Q: What does DFT (PBEsol) give for rhombohedral YGa4N5 (space group R-3m) (remark: doubtful: it includes the strain energy of another functional's geometry)?
A: The heat of formation is -0.6 eV per atom.

Task: estimate the DFT (LDA) result for trigonal Cu3In (space group P-3m1) (under 4 GPa pressure).
Answer: calculated E_gap 0.0 eV

Task: estimate the DFT (PBEsol) result for MgRuP2 (space group R3m).
Answer: density 3.850 g/cm3, nearest-neighbor distance averaged over all atoms 2.300 Å, a 3.774 Å, unit-cell edge length c 19.65 Å and average nearest-neighbor distance at the 4-coordinate Mg site 2.535 Å

Q: What does DFT (PBE) give for PtNi3Si4 (space group Pmc21) (-1% uniaxial strain along [100])?
A: The D(E) averaged from about 0.4 eV below to about 0.4 eV above EF is 0.282 states/eV per atom and the stress along the uniaxial loading direction (positive for tension) is -1.347 GPa.

Q: What does DFT (PBEsol) give for hexagonal TiGe2 (space group P6/mmm) (remark: doubtful)?
A: The density of states at the Fermi level is 0.565 states/eV per atom.

Q: What does DFT (PBEsol) give for tetragonal RuCuAl2 (space group P4/mmm)?
A: The lowest zone-centre optic mode frequency (negative when imaginary) is 145.2 cm⁻¹.

Task: estimate the DFT (LDA) result for trigonal La2O3 (space group P-3m1) (biaxially strained by -1.2% in the (10-10) plane).
Answer: unit-cell edge length c 5.877 Å, density 7.032 g/cm3, nearest-neighbor distance averaged over all atoms 2.394 Å, minimum distance from O to its nearest neighbors 2.334 Å, longest O–neighbour distance in the first coordination sphere 2.716 Å and strain perpendicular to the (10-10) plane 1.383 %
In the lab, unstrained La2O3 (La2O3 type (D5_2), P-3m1) shows a = 3.93, c = 6.11 Å. In the lab, unstrained La2O3 (P-3m1) shows a density of 6.51 g/cm³ (theoretical full density).

Q: What does DFT (PBEsol) give for cubic VS2 (space group Pa-3) (biaxially strained by +2% in the (001) plane)?
A: The calculated E_gap is 0.0 eV.

Task: estimate the DFT (PBE) result for orthorhombic Ru5Ni3Ag2 (space group Cmmm).
Answer: heat of formation 0.4 eV per atom

Q: What does DFT (PBE) give for trigonal MnHgS2 (space group P3m1) (lattice parameters set to CdHgS2 values)?
A: The maximum spin magnetic moment on a single atom is 4.236 μ_B.

Q: What does PET-OMAD-S (machine-learned potential) give for monoclinic HfNb3Si4 (space group Pm)?
A: The lowest zone-centre optic mode frequency (negative when imaginary) is 126.9 cm⁻¹.

Q: What does PBEsol+D3(BJ) give for 2H-CuGaO2 (space group P63/mmc) (-1.5% biaxial strain in the (0001) plane) (remark: without LO-TO splitting)?
A: The maximum zone-center phonon frequency (no LO-TO splitting) is 786 cm⁻¹.
Experimentally, unstrained CuGaO2 (rhombohedral delafossite, R-3m) has a highest zone-centre phonon of 729 cm⁻¹ (Raman spectroscopy).